First-principles data

With rVV10, we obtain for SnGeAs2 (Cm) an energy of formation of -0.03 eV/atom.
Calculations on Pb2Hg2Zn3Te7 (R3m) (on the lattice of Cd2Hg2Zn3Te7) with DFT-r2SCAN yield a computed smallest direct gap of 0.958 eV.
Calculations on RuRh3 (Cmmm) with BEEF-vdW yield a density of states within about 0.2 eV of the Fermi level of 1.341 states/eV per atom and a mean Fermi velocity of 4.541 10⁵ m/s.
With DFT-PBEsol, we obtain for LaPtGe2Si (I4mm) a bulk modulus of 114 GPa.
Calculations on SrTaIr2Al (I-4m2) (lattice parameters set to SrHfIr2Al values) with DFT-PBEsol yield a phonon-limited resistivity at 300 K of 44.9 μΩ cm.
With PET-MAD-S 1.6 (machine-learned potential), we obtain for HfTiNb2Ge2 (I4mm) a shear modulus (Hill average) of 36.91 GPa, a Young's modulus (Hill average) of 101.5 GPa, an elastic constant C11 of 163.2 GPa, an elastic constant C12 of 161.3 GPa, an elastic constant C13 of 70.41 GPa and an elastic constant C33 of 295.9 GPa.
Calculations on Mg3STe2 (P-3m1) with DFT-PBEsol yield a hole mass (harmonic mean over directions) of 0.321 m_e, a shear modulus (Hill average) of 35.82 GPa, a Young's modulus (Hill average) of 88.78 GPa, an elastic constant C11 of 102.8 GPa and an elastic constant C12 of 34.63 GPa.
With DFT-HSE06, we obtain for MgZnZrTiN4 (P2/m) a density of 5.616 g/cm³, a mean distance to the nearest neighbour of 2.140 Å, a lattice constant a of 5.309 Å, a lattice constant b of 3.118 Å, a lattice constant c of 5.392 Å and a β of the conventional cell of 109.4 °.
With DFT-PBEsol, we obtain for Mg3Hg3S4Te2 (P3m1) (remark: without LO-TO splitting) a top optical phonon of 362 cm-1.
With DFT-HSE06, we obtain for Ti2RuRh (Fm-3m) a computed band gap of 0.00 eV.
With DFT-r2SCAN, we obtain for LaInSiSn (Pmmm) a volume of 25.0 Å³/atom.
Calculations on Ag2ZnPbSe4 (I-4) with DFT-r2SCAN (remark: without LO-TO splitting) yield a top optical phonon of 199 cm-1.
With PET-OMat-S (machine-learned potential), we obtain for Ba2InPO6 (Fm-3m) a volume of 12.9 Å³/atom.
Calculations on LaCN2I (P21/m) with DFT (LDA) (remark: doubtful) yield a hole mass (harmonic mean over directions) of 0.541 m_e.
Calculations on TaAu (P4/nmm) with MS2 yield a density of states within about 0.2 eV of the Fermi level of 0.754 states/eV per atom and a mean Fermi velocity of 5.232 10⁵ m/s.
With BLYP, we obtain for α-PbO2-type SnO2 (Pbcn) a volume of 12.8 Å³/atom. In experiments on SnO2 (P42/mnm), the volume is 11.92 Å³/atom (diffraction).
Calculations on SnInSeS (R3m) with DFT (LDA) (remark: doubtful: it includes the strain energy of another functional's geometry) yield an energy of formation of -0.38 eV/atom.
Calculations on scandium polonide (P63/mmc) with PET-MAD-S 1.6 (machine-learned potential) yield a lowest optical phonon at the zone centre (negative if imaginary) of 87.40 cm⁻¹.
With B3LYP, we obtain for In2Ga4PAs5 (Pmm2) (uniaxial [001] strain of -3.6%) (remark: without LO-TO splitting) a top optical phonon of 345 cm-1.
Calculations on BaCu (Cmcm) (lattice parameters set to BaZn values) with DFT-HSE06 yield a density of states within about 0.2 eV of the Fermi level of 0.741 states/eV per atom and a mean Fermi velocity of 4.123 10⁵ m/s.
Calculations on SrZn2P4 (I4/mmm) with LAK (remark: doubtful: it includes the strain energy of another functional's geometry) yield an energy of formation of -0.25 eV/atom.
Calculations on B2Sc3N5 (R3m) with DFT-r2SCAN yield a hole mass (harmonic mean over directions) of 6.266 m_e.
With DFT-PBEsol, we obtain for Rh3Cu (P4/mmm) (on the lattice of Ag3Cu) (remark: doubtful) a mean Fermi velocity of 3.251 10⁵ m/s.
With MS2, we obtain for HfSnGe2O8 (Cm) a computed band gap of 2.89 eV.